First-principles data

compound	space group	case	functional	remark	result	lab value
Hg8S7Se	P3m1	-	Stillinger-Weber (force field)	-	cell volume per atom 25 Å³ per atom	-
RbAu₄Tl₆	#187	-	r2SCAN+D4	doubtful: it includes the strain energy of another functional's geometry	E_form -0.1 eV per atom	-
ordered CdS₀.₅Se₀.₂₅Te₀.₂₅	#6	pressure: 1 GPa	Stillinger-Weber (force field)	-	cell volume per atom 27 Å³ per atom	-
MgSiPAs	#160	-	rev-vdW-DF2	-	E_form -0.1 eV per atom	-
β-TeO₃	-	pressure: 10 GPa	r2SCAN+rVV10	-	calculated VBM–CBM gap 2.4 eV	TeO3 (R-3c) at ambient pressure: optical gap = 3.1 eV (at an unstated temperature, by diffuse reflectance)
GaAl₂P₃	#44	-	PET-OMat-S (machine-learned potential)	-	incompressibility 79 GPa	-
B2 MgAu	-	-	SevenNet-0 (machine-learned potential)	without LO-TO splitting	highest-frequency Γ mode without LO–TO splitting 163 cm^-1	-
WVO₄	#65	under uniaxial strain of -0.5% in the [010] direction	PBE	-	net spin moment 0.4 μ_B/atom	-
In₆SiS	#187	-	PBE	-	E_form 0.1 eV per atom	-
Ag₃Cu₃Sn₂	#160	-	r2SCAN	doubtful: it includes the strain energy of another functional's geometry	E_form 0.2 eV per atom	-
rock-salt CsF	#225	-	SCAN	-	cell volume per atom 27 Å³ per atom	volume = 27.11 Å³/atom (diffraction)
hcp Tc	#194	-	PBEsol	-	mean density of states in a window of roughly ±0.2 eV centred on E_F 1.007 states/eV per atom; mean Fermi speed 5.339 10⁵ m/s; melting point 2488 K	melting point = 2445 K (hcp)
Ge3As4	P63/m	-	PBE	-	lowest ω_opt(Γ) (< 0 if imaginary) -106.5 cm^-1	-
IrNi₃GeSi₃	#6	-	PET-OMat-S (machine-learned potential)	-	lowest ω_opt(Γ) (< 0 if imaginary) 107.2 cm^-1	-
ordered Ga₀.₅Al₀.₅N	#8	-	PBEsol	-	cell volume per atom 11 Å³ per atom	-
Ag₉InSnBi	#156	under biaxial strain of +2% in the (0001) plane	MS2	-	mean density of states in a window of roughly ±0.4 eV centred on E_F 0.337 states/eV per atom	-
LuCo₄As₂	#31	-	PBE	-	highest spin moment of any atom 0.790 μB	-
SrPb₃	#221	under biaxial strain of +3% in the (111) plane	PET-OMAD-S (machine-learned potential)	-	energy difference ΔE with respect to the unstrained lattice 10.93 meV per atom; mean in-plane stress σ_∥ (positive = tensile) 1.782 GPa	-
rutile NiF₂	#136	under biaxial strain of -0.8% in the (001) plane	r2SCAN	-	cell volume per atom 11 Å³ per atom	unstrained NiF2 (P42/mnm): volume = 11.12 Å³/atom (diffraction)
Y₃InGaN₅	#160	-	r2SCAN+rVV10	-	electron effective mass 0.46 m_e	-
ordered Hf₀.₅Zr₀.₅N	#12	-	PET-OMat-S (machine-learned potential)	-	incompressibility 243 GPa	-
CdCl₂	#166	-	optB86b-vdW	-	calculated VBM–CBM gap 3.2 eV	band gap = 6.4 eV (single crystal, near-normal-incidence reflectance)
SnSi₆C₇	#160	-	SevenNet-0+D3(BJ) (machine-learned potential)	without LO-TO splitting	highest-frequency Γ mode without LO–TO splitting 864 cm^-1	-
ScInO3	R32	+2% biaxial strain in the (0001) plane	SevenNet-0 (machine-learned potential)	-	cell volume per atom 13 Å³ per atom	-